zinc blende MnS
functional: DFT (r2SCAN)
V/N: 21 Å³ per atom
measured: volume = 21.95 Å³/atom (diffraction)

LiZn2VMoO8 in R3
functional: DFT (r2SCAN)
V/N: 15 Å³ per atom

CdFHS in P6₃mc
functional: r2SCAN+rVV10
V/N: 19 Å³ per atom

Ac₃BC₂N in Cmcm
functional: DFT (r2SCAN)
V/N: 20 Å³ per atom

O₈PbSr₇ in Fm3̄m
functional: r2SCAN+rVV10
V/N: 17 Å³ per atom

Hf3SbS in P4/nmm
functional: r2SCAN+D4
V/N: 21 Å³ per atom

AlGeO₆Sb in P4₂nm
functional: DFT (r2SCAN)
V/N: 10 Å³ per atom

CoSiV in Pnma
functional: DFT (r2SCAN)
V/N: 12 Å³ per atom
measured: volume = 12.23 Å³/atom (293 K, diffraction)